DFT results

With DFT-PBE, we obtain for tetragonal PbHfSr2O6 (P4/mmm) a modulus of rigidity (Hill average) of 75.52 GPa, an E_VRH of 191.1 GPa, an elastic tensor component C11 of 274.6 GPa, an elastic tensor component C12 of 67.23 GPa, an elastic tensor component C13 of 67.99 GPa and an elastic tensor component C33 of 265.9 GPa.

With DFT-PBEsol, we obtain for PtNiGeSi (P21/m) (+1.5% uniaxial strain along [010]) a density of electronic states g(E) within roughly 0.2 eV on either side of the Fermi level of 0.357 states/eV per atom, a strain energy per atom of 1.212 meV atom⁻¹ and a longitudinal stress in uniaxial tension (+) or compression (−) of 1.623 GPa.

Calculations on tetragonal Si2C3 (I-4m2) (-1.2% uniaxial strain parallel to [001]) with LAK (remark: doubtful) yield a hole effective mass (harmonic mean over directions) of 0.771 m₀.

With MACE-MPA-0 (machine-learned potential), we obtain for Ge11C (P3m1) (remark: without LO-TO splitting) a highest phonon wavenumber at q = 0 (without LO–TO splitting) of 462 cm^-1.

Calculations on rhombohedral CoPtSi4 (R-3m) with MS2 yield a density of electronic states g(E) within roughly 0.2 eV on either side of the Fermi level of 0.188 states/eV per atom.

Calculations on orthorhombic Al4TaTi (Amm2) with PET-MAD-S 1.6 (machine-learned potential) (remark: without LO-TO splitting) yield a highest phonon wavenumber at q = 0 (without LO–TO splitting) of 364 cm^-1.

Calculations on monoclinic W2TaN3 (C2/m) (at a pressure of 7.5 GPa) with DFT-PBEsol yield a density of electronic states g(E) within roughly 0.4 eV on either side of the Fermi level of 0.515 states/eV per atom.

Calculations on trigonal MoWN2 (P-3m1) (-4.5% uniaxial strain parallel to [1-100]) with DFT-PBE yield an a-axis length of 2.772 angstrom, a cell length c of 5.800 angstrom, a theoretical density of 12.86 g/cm³, a mean nearest-neighbour distance of 2.170 angstrom, a minimum first-shell distance around Mo of 2.173 angstrom and a largest Mo–ligand distance in the first coordination shell of 2.188 angstrom.

Calculations on monoclinic Mo4SSe7 (Pm) (-1.2% uniaxial strain parallel to [100]) with HSE06@PBE yield a computed bandgap energy of 1.16 eV.

With DFT (LDA), we obtain for tetragonal FeRuBi2O6 (P4/mmm) a computed bandgap energy of 0.00 eV.

Calculations on trigonal Al2GaAs3 (P3m1) with GFN1-xTB (tight binding) yield a volume of 22.4 A^3/atom.

Calculations on In5P2As2Sb (Imm2) with DFT-PBE yield an a-axis length of 4.373 angstrom, a b of 21.92 angstrom, a cell length c of 6.164 angstrom, a theoretical density of 5.103 g/cm³, a mean nearest-neighbour distance of 2.638 angstrom and a minimum first-shell distance around P of 2.585 angstrom.

With MACE-MPA-0+D3(BJ) (machine-learned potential), we obtain for tetragonal NaLiO (I4/mmm) (remark: without LO-TO splitting) a highest phonon wavenumber at q = 0 (without LO–TO splitting) of 617 cm^-1.

Calculations on La2PbHfO6 (R-3) (+3% biaxial strain in the (0001) plane, other dimensions held) with DFT-PBE yield a strain energy per atom of 23.68 meV atom⁻¹ and an average in-plane stress (tensile positive) of 7.366 GPa.

With DFT-PBEsol, we obtain for cubic perovskite lead titanium oxide (at a pressure of 4 GPa) (remark: without LO-TO splitting) a highest phonon wavenumber at q = 0 (without LO–TO splitting) of 520 cm^-1. In the lab, PbTiO3 (tetragonal perovskite, P4mm) at ambient pressure shows a highest zone-centre phonon of 626.8 cm⁻¹ (ceramic, 300 K, unpolarised Raman).

Calculations on hexagonal WAs (P63mc) with DFT-PBE yield a volume of 17.4 A^3/atom.

Calculations on BaSrHfZrO6 (P4/nmm) (+1.5% shear strain between [001] and [110]) with PBE0@PBE yield a computed lowest direct bandgap of 5.924 eV.

With DFT-PBE, we obtain for β-Pd3Mg (Pm-3m) a Voigt-Reuss-Hill Poisson ratio ν_VRH of 0.362, a polycrystalline longitudinal sound velocity of 4.475 km/s, a transverse acoustic velocity vT in polycrystalline form of 2.079 km/s and a Debye characteristic temperature from elastic data of 278.9 K.

With PET-OMat-S (machine-learned potential), we obtain for tetragonal NiZrSi2 (P4/mmm) (remark: without LO-TO splitting) a highest phonon wavenumber at q = 0 (without LO–TO splitting) of 356 cm^-1.

With DFT-PBE, we obtain for cubic bismuth pyrostannate an a-axis length of 10.75 angstrom, a theoretical density of 8.206 g/cm³, a mean nearest-neighbour distance of 2.159 angstrom, a minimum first-shell distance around Bi of 2.327 angstrom and a largest Bi–ligand distance in the first coordination shell of 2.621 angstrom.

With DFT-PBE, we obtain for fcc nickel (opposite spins on successive (111) layers) a maximum local spin moment of 0.248 μ_B and a total energy minus that of the run with ferromagnetic starting moments of 55.20 meV per Ni atom. As measured, Ni (fcc, Fm-3m) has an ordered moment of 0.6 μB (for Ni, 0 K, neutron diffraction).

Calculations on zinc blende cuprous chloride (F-43m) with hybrid DFT (HSE06) yield a computed bandgap energy of 2.45 eV. In experiments on it, the band gap is 3.4 eV (4 K).

Calculations on trigonal AuKSeO6 (P312) (at a pressure of 8 GPa) with HSE06@PBE yield a computed bandgap energy of 3.12 eV.

With RPBE, we obtain for tetragonal Au2CaSi2 (I4/mmm) (cell parameters taken from LaAu2Si2) a density of electronic states g(E) within roughly 0.2 eV on either side of the Fermi level of 0.283 states/eV per atom.